Calculated properties

Ga2 O4 Sr1 (P2$_1$, #4) by GAM → enthalpy of formation -2.06 eV/atom
Ag2 In2 S3 Se1 (C2, #5) by PET-OMat-S (machine-learned potential) → incompressibility 50 GPa
Ag1 Pt4 (C2/m, #12) by OFR2 → calculated VBM–CBM gap 0.00 eV
TeSe2 (C2) by HSE06+D3(BJ) → calculated VBM–CBM gap 1.02 eV
Cd5 Te6 Zn1 (P31m, #157) by HSE06 → calculated VBM–CBM gap 1.63 eV
As3 Ba3 In2 P1 (C2, #5), at 4 GPa by PET-OMat-S (machine-learned potential) (remark: without LO-TO splitting) → maximum zone-center phonon frequency (no LO-TO splitting) 309 cm^-1
PbHgSn2Se4 (Pmmm) by TM → calculated VBM–CBM gap 0.00 eV
InAsO3 (R3m) by HSE06 → calculated VBM–CBM gap 4.24 eV
Al3 Y1 (R$\bar{3}$m, #166) by LDA → volume 18.3 Å^3/atom
Cu1 Ga1 Ti4 (I422, #97) by r2SCAN (remark: doubtful) → e-ph resistivity at room temperature (I ∥ ab) 195.3 μΩ-cm, 300 K lattice-scattering resistivity along c 75.41 μΩ-cm, electron-phonon coupling constant λ 0.968, average distance an electron travels between collisions at room temperature 1.282 nm
IrO2 (P42/mnm) by PET-MAD-S 1.6 (machine-learned potential) → volume 10.6 Å^3/atom; vs experimental value: volume = 10.68 Å³/atom (diffraction)
MnHgCl2 (C2/m), +0.8% biaxial strain in the (010) plane by r2SCAN → maximum zone-centre vibrational frequency of the computational cell 261.9 cm^-1, max. atomic spin moment m$_s$ 4.557 μB